Crystal, Symmetry, Case, observed, Functional, Remark, Result
rhombohedral CaCd2ZnSe4, "R3m, No. 160", -, -, HSE06, -, lowest optical phonon at the zone centre (negative if imaginary) 21.58 cm⁻¹
2H-WS2, P63/mmc, at 3 GPa, "WS2 (P63/mmc): smallest direct gap 1.97 eV (roughly, as the A exciton's energy, at an unstated temperature, by spectroscopic ellipsometry, on exfoliated multilayer flakes)", vdW-DF-C09, -, computed smallest direct gap 1.915 eV
NiAl4Si, P4/mmm, on the lattice of PtAl4Si, -, HSE06, doubtful; without LO-TO splitting, top optical phonon 363 cm⁻¹
monoclinic Sn2Pt2S6TeSe, "Cm, No. 8", -, -, PET-OMat-S+D3(BJ) (machine-learned potential), doubtful: it relaxed to a cell whose proportions differ from the given one's by over 8%, energy of formation -0.47 eV per atom
K2ThBr6, P-31m, -1% uniaxial strain along [11-20], -, rVV10, without LO-TO splitting, top optical phonon 170 cm⁻¹
cubic Co3Si, "Pm-3m, No. 221", -, -, OFR2, -, energy of formation -0.24 eV per atom
Sr2Cd2SiGe, P4mm, -, -, PBEsol, -, elastic Debye temperature 264.2 K
rhombohedral LaGaO3, -, +1.2% axial strain in the [1-100] direction, -, r2SCAN, -, "energy relative to the unstrained cell 1.258 meV/atom; uniaxial stress, positive in tension 2.848 GPa"
monoclinic Sc4GaN5, "C2/m, No. 12", -, -, HSE06, -, computed smallest direct gap 2.340 eV
triclinic Tl4H4Te3Se, "P1, No. 1", -, -, rVV10, doubtful: it relaxed to a cell whose proportions differ from the given one's by over 8%, volume 29.0 Å³ per atom
trigonal TaSnSSe3, "P3m1, No. 156", -, -, HSE06+D3(BJ), without LO-TO splitting, top optical phonon 346 cm⁻¹
Cs2Na2SeTe, P4mm, -, -, PBEsol, -, computed smallest direct gap 2.101 eV
trigonal HfNb2Mo3N6, "P312, No. 149", -, -, PBEsol, -, volume 10.3 Å³ per atom
orthorhombic Si2CGe, "Fmm2, No. 42", "under uniaxial strain of -2.4% in the [001] direction, other dimensions fixed", -, PBEsol, -, lowest optical phonon at the zone centre (negative if imaginary) 141.2 cm⁻¹
rhombohedral Pb4S3Te, "R3m, No. 160", -, -, PET-OMAD-S (machine-learned potential), -, lowest optical phonon at the zone centre (negative if imaginary) 20.46 cm⁻¹
YZn3InO6, R3m, -, -, PBEsol, -, hole mass (harmonic mean over directions) 0.875 m_e; shear modulus (Hill average) 39.07 GPa; Young's modulus (Hill average) 106.0 GPa; elastic constant C11 188.0 GPa; elastic constant C12 117.9 GPa
rhombohedral Hf2V3Pt, "R-3m, No. 166", -0.75% axial strain in the [0001] direction, -, PBEsol, without LO-TO splitting, top optical phonon 339 cm⁻¹
orthorhombic Hf6CdAg5, "Cmm2, No. 35", -, -, LDA, doubtful: it includes the strain energy of another functional's geometry, energy of formation -0.12 eV per atom
orthorhombic Na2LiTlI4, "Cmmm, No. 65", under biaxial strain of +0.5% in the (010) plane, -, RS-DDH, -, computed band gap 4.28 eV
CaIn2Te4, I4/m, -, -, PBEsol, -, lowest optical phonon at the zone centre (negative if imaginary) -55.36 cm⁻¹; mean electronic relative permittivity 9.851; long-wavelength refractive index (mean over directions) 3.139
rhombohedral Ca2Pd3Si, "R-3m, No. 166", under biaxial strain of -1% in the (11-20) plane, -, PET-OMat-S (machine-learned potential), -, lowest optical phonon at the zone centre (negative if imaginary) 82.86 cm⁻¹
rhombohedral LiRuCl6, "R-3, No. 148", -, -, PBEsol, not the ground state, elastic constant C44 10.95 GPa; largest spin moment on one atom 1.544 μB; Poisson's ratio (Hill average) 0.240; longitudinal speed of sound in a polycrystal 3.198 km/s; transverse speed of sound in a polycrystal 1.870 km/s; elastic Debye temperature 222.7 K
rhombohedral CuCdZn5Se7, "R3m, No. 160", -, -, LDA, doubtful: it includes the strain energy of another functional's geometry, energy of formation -0.53 eV per atom
trigonal Ir2In3, "P-3m1, No. 164", -, -, PBEsol, -, "resistivity times mean free path, ρλ (in the basal plane) 8.891 10⁻¹⁶ Ω m²; resistivity times mean free path, ρλ (along c) 16.19 10⁻¹⁶ Ω m²; Poisson's ratio (Hill average) 0.340; longitudinal speed of sound in a polycrystal 4.205 km/s; transverse speed of sound in a polycrystal 2.072 km/s; elastic Debye temperature 258.7 K"
tetragonal Si3Ge2Sn, "I-4m2, No. 119", -1.2% axial strain in the [001] direction, -, GFN1-xTB (tight binding), -, "energy relative to the unstrained cell 0.737 meV/atom; uniaxial stress, positive in tension -0.793 GPa"
cubic Ba2ZnSn, "Fm-3m, No. 225", -, -, HSE12+SOC, without LO-TO splitting, top optical phonon 95 cm⁻¹
orthorhombic GeS, "Pnma, No. 62", +1.6% axial strain in the [001] direction, "unstrained GeS (Pnma): smallest direct gap 1.6 eV (single crystal, room-temperature absorption)", HSE06, -, computed smallest direct gap 1.823 eV
orthorhombic TiMoGe4, "F222, No. 22", -, -, PET-OMAD-S (machine-learned potential), -, energy of formation -0.37 eV per atom
orthorhombic BaSr3Co2Pd2N2, "Fmmm, No. 69", under biaxial strain of +0.5% in the (010) plane, -, PET-MAD-S 1.6 (machine-learned potential), -, volume 20.9 Å³ per atom
L12 Cu3Ag, Pm-3m, -, -, HSE06, -, computed band gap 0.00 eV
rhombohedral Ag2CdSnBr6, "R3, No. 146", -, -, PBEsol, -, elastic constant C13 34.40 GPa; elastic constant C33 48.68 GPa; elastic constant C44 7.99 GPa; Poisson's ratio (Hill average) 0.414; longitudinal speed of sound in a polycrystal 2.969 km/s; transverse speed of sound in a polycrystal 1.135 km/s
Al4P3As, Amm2, -1.5% biaxial strain in the (010) plane, -, PET-OMat-S (machine-learned potential), -, volume 21.1 Å³ per atom